Formula  Space group  System  Theory  Remark  Result  observed
ordered CaSn$_{0.5}$Ge$_{0.5}$As$_{2}$  I$\bar{4}$  -  PBEsol  -  volume per atom 26.6 Å³ per atom  -
TiAuAl  F-43m  -  PBEsol  without LO-TO splitting  highest phonon wavenumber at q = 0 (without LO–TO splitting) 279 cm-1  -
Ga$_{5}$N$_{2}$As$_{3}$  R3m  on the lattice of Ga5N2P3  PBEsol  -  minimum optical phonon frequency ω$_{min}$ at the Γ point (imaginary modes negative) 34.68 cm-1  -
orthorhombic nickel germanide  -  +1% uniaxial strain along [001]  PBEsol  -  DOS within ~0.2 eV of E$_{F}$ 0.312 states/eV per atom; strain-induced change in total energy 0.481 meV atom⁻¹; uniaxial stress (+ tensile, − compressive) 1.126 GPa  -
MgZn$_{5}$Se$_{6}$  P3m1  -  MACE-MPA-0+D3(BJ) (machine-learned potential)  -  ΔH$_{f}$ -0.77 eV atom⁻¹  -
SnZr3STe7  P3m1  -3.6% biaxial strain in the (0001) plane, other dimensions held  M06-SX  -  theoretical band-gap energy 0.00 eV  -
K$_{2}$SrCd$_{2}$S$_{4}$  C2/m  -  PBEsol  -  static dielectric constant 11.5  -
tin disulfide  R$\bar{3}$m  +3% uniaxial strain along [1-100]  HSE06+D3(BJ)  without LO-TO splitting  highest phonon wavenumber at q = 0 (without LO–TO splitting) 369 cm-1  unstrained SnS2 (P-3m1): highest zone-centre phonon = 339 cm⁻¹ (single crystal, room-temperature far-infrared reflectivity)
OsGaIn  I4mm  -  HSE06  -  theoretical band-gap energy 0.00 eV  -
PbGeSi$_{6}$  Amm2  -  PET-OMat-S (machine-learned potential)  -  volume per atom 23.0 Å³ per atom  -
Mg2Pb3  R-3m  -  AM05  without LO-TO splitting  highest phonon wavenumber at q = 0 (without LO–TO splitting) 201 cm-1  -
SrGaInS$_{4}$  P4/nbm  -  HSE06+BSE  -  BSE refractive index at 589 nm 2.484  -